Simulation summary

Compound & Space group & Case & expt. & Theory & Remark & Result \\
\hline
CaMg$_5$P$_4$ & P-3m1 & - & - & DFT (LDA) & - & formation energy -0.85 eV/atom \\
Co$_2$IrSi$_3$ & P4/mmm & - & - & DFT (LDA) & - & formation energy -0.49 eV/atom \\
CaAg & Cmcm & - & - & DFT-HSE06 & without LO-TO splitting & highest zone-center phonon 169 cm-1 \\
Sc2CoPd & P4/mmm & - & - & HISS & doubtful; without LO-TO splitting & highest zone-center phonon 289 cm-1 \\
BaNi3Li2 & P6/mmm & - & - & MACE-MPA-0 (machine-learned potential) & - & elastic constant C44 15.95 GPa; Poisson's ratio (Hill average) 0.326; longitudinal speed of sound in a polycrystal 4.021 km/s; transverse speed of sound in a polycrystal 2.045 km/s; elastic Debye temperature 266.6 K \\
PbHfO$_3$ & P2$_1$/m & - & - & PET-OMAD-S (machine-learned potential) & - & shear modulus (Hill average) 47.30 GPa; Young's modulus (Hill average) 118.5 GPa; Poisson's ratio (Hill average) 0.253; longitudinal speed of sound in a polycrystal 3.829 km/s; transverse speed of sound in a polycrystal 2.202 km/s; elastic Debye temperature 296.8 K \\
Nb$_3$RuN$_4$ & P-3m1 & - & - & DFT-PBEsol & - & density 8.705 g/cm³; mean distance to the nearest neighbour 2.185 Å; lattice constant a 2.927 Å; lattice constant c 11.21 Å; mean distance from the Nb site to its 6 nearest neighbours 2.203 Å \\
Ni$_2$Ga$_2$Si & P-3m1 & - & - & DFT (LDA) & - & formation energy -0.48 eV/atom \\
LaY$_3$Fe$_4$C$_4$ & I4mm & - & - & DFT (LDA) & - & formation energy -0.29 eV/atom \\
BaPt & P6$_3$/mmc & - & - & DFT-PBEsol & - & formation energy -0.75 eV/atom \\
MoP$_2$ & Cmc2$_1$ & -1.5% uniaxial strain along [100] & - & PET-OMat-S (machine-learned potential) & without LO-TO splitting & highest zone-center phonon 500 cm-1 \\
tetragonal CuPdSrGe2 & I-4m2 & - & - & DFT-r2SCAN & - & formation energy -0.56 eV/atom \\
ZrTi4VN6 & R3 & - & - & DFT-PBEsol & - & formation energy -1.69 eV/atom \\
HfGeSe$_4$ & I4$_1$/a & -1.2% uniaxial strain along [100] & - & SCAN+rVV10 & - & calculated band gap 0.00 eV \\
MoNi & Pmma & +2.25% shear strain between [001] and [100] & - & DFT-r2SCAN & - & mean distance to the nearest neighbour 2.565 Å; shortest distance from Ni to its first shell of neighbours 2.537 Å; longest distance from Ni to its first shell of neighbours 2.740 Å \\
Li12Sb3As & Pm-3m & - & - & PET-OMat-S+D3(BJ) (machine-learned potential) & - & volume 15.3 Å³/atom \\
Ga$_3$AlAs$_3$Sb & R3m & +2.4% shear strain between [0001] and [1-100] & - & DFT-r2SCAN & - & calculated band gap 0.31 eV \\
Mg$_2$ZrLi & P4/mmm & on the lattice of Mg2ZrCu & - & DFT-PBEsol & - & mean distance to the nearest neighbour 2.850 Å; mean distance from the Li site to its 12 nearest neighbours 2.867 Å \\
NiB & Pnma & - & - & DFT (LDA) & - & density of states within about 0.2 eV of the Fermi level 0.390 states/eV per atom; energy relative to the Cmcm structure 4.74 meV/atom \\
BaCd$_4$La & F-43m & on the lattice of BaMg4La & - & BEEF-vdW & - & density of states within about 0.2 eV of the Fermi level 0.854 states/eV per atom \\
VPbO2 & R-3m & - & - & BEEF-vdW & - & density of states within about 0.2 eV of the Fermi level 1.021 states/eV per atom; mean Fermi velocity 2.011 10⁵ m/s; spin polarisation near the Fermi level 92.20 %; largest spin moment on one atom 1.747 μB \\
NbMoN & P4/nmm & -2% biaxial strain in the (001) plane & - & DFT-r2SCAN & - & lowest optical phonon at the zone centre (negative if imaginary) 146.7 cm⁻¹ \\
Zr$_4$CuGaC$_2$ & P-6m2 & on the lattice of Ti4CuGaC2 & - & DFT-r2SCAN & - & mean distance to the nearest neighbour 2.304 Å; mean distance from the Zr site to its 3 nearest neighbours 2.183 Å \\
SrMgZn$_5$ & I-4m2 & on the lattice of SrMgAu5 & - & DFT-HSE06 & - & density of states within about 0.2 eV of the Fermi level 0.258 states/eV per atom \\
Na$_2$GeClBr$_3$ & Immm & - & - & AM05 & - & volume 30.6 Å³/atom \\
K$_3$Ag$_2$AuCl$_6$ & C2/m & - & - & DFT-PBEsol & - & electron effective mass 0.64 m_e \\
PtAl & C2/m & - & PtAl (cubic chiral B20 (FeSi type), P213): resistivity 51 μΩ cm (single crystal, 300 K, electrical transport) & DFT-PBEsol & - & resistivity at 300 K 11.0 μΩ cm \\
Ga$_2$NSb & Pmc2$_1$ & at 2 GPa & - & DFT (LDA) & - & volume 17.9 Å³/atom \\
Ti2WMoC4 & P2/m & - & - & DFT-PBEsol & - & bulk modulus 323 GPa \\
BNbO$_4$ & F-43m & - & - & DFT-HSE06 & - & calculated band gap 6.07 eV \\
chalcopyrite AgInSe$_2$ & - & - & formation enthalpy -241.8 kJ/mol, or -0.6265 eV/atom & DFT-HSE06 & - & formation energy -0.55 eV/atom \\
Ti$_4$Zn & I4/mmm & -2.4% biaxial strain in the (100) plane & - & DFT-HSE06 & without LO-TO splitting & highest zone-center phonon 291 cm-1 \\